Within r2SCAN, rhombohedral Na₂AgYCl₆ (No. 148) is found to have a computed band gap of 4.14 eV. Within r2SCAN, Sr2IrO4 (Cmce) is found to have a mass density of 7.37 g/cm^3 and an E_coh of 5.35 eV atom⁻¹. Within r2SCAN, tetragonal LuZrIrZn (No. 129) is found to have an atomic volume of 19.1 Å³ per atom. Within PBE, monoclinic Pb₃IF₅ (No. 11) is found to have a mass density of 7.22 g/cm^3, a formation energy with respect to competing phases of 27 meV per atom and an E_coh of 3.83 eV atom⁻¹. Within r2SCAN, Ba2MnRuO6 (R-3m) is found to have a mass density of 6.40 g/cm^3, a formation energy with respect to competing phases of 9 meV per atom and an E_coh of 5.39 eV atom⁻¹. rhombohedral Mg₈Zr₂As₃Se₇ (No. 166) was studied in LDA, where its atomic volume equals 19.6 Å³ per atom. Within PBE+D3, orthorhombic Si(NH₃)H₃I (No. 31) is found to have a mass density of 2.39 g/cm^3. Within r²SCAN+U+rVV10, orthorhombic sodium manganese(III) oxide (No. 59) is found to have a mass density of 4.29 g/cm^3 and a formation energy with respect to competing phases of -65 meV per atom. In the lab, it shows a density of 4.2 g/cm³ (β). hexagonal Hf₃Ni₂Rh₃B (No. 189) was studied in r2SCAN, where its compression modulus equals 214 GPa. tetragonal CsRb₂CuO₂ (No. 139) was studied in HSE06, where its E_f equals -0.96 eV atom⁻¹. monoclinic LaAc₃Fe₄O₁₂ (No. 12) was studied in r²SCAN linear response, Monte Carlo, where its Néel temperature from linear-response theory equals 694 K. Within r2SCAN, triclinic iron(III) oxyhydroxide (No. 1) is found to have an atomic volume of 9.2 Å³ per atom. In experiments on FeO(OH) (Cmc21), the volume is 9.32 Å³/atom (diffraction). monoclinic vanadium(IV) oxide (No. 8) was studied in r²SCAN+U, where its E_f equals -2.41 eV atom⁻¹. Experimentally, VO2 (α) has a formation enthalpy of -714.1 kJ/mol (298 K). tetragonal BaPbTi₂O₆ (No. 99) was studied in r2SCAN, where its G-modulus equals 56 GPa and its elastic modulus (E) equals 138 GPa. Within r2SCAN, TiSnSb (Fddd) is found to have a G-modulus of 53 GPa and an elastic modulus (E) of 134 GPa. Within r²SCAN+rVV10, cubic Nd₃Zn₃Ge₄ (No. 220) is found to have a compression modulus of 76 GPa.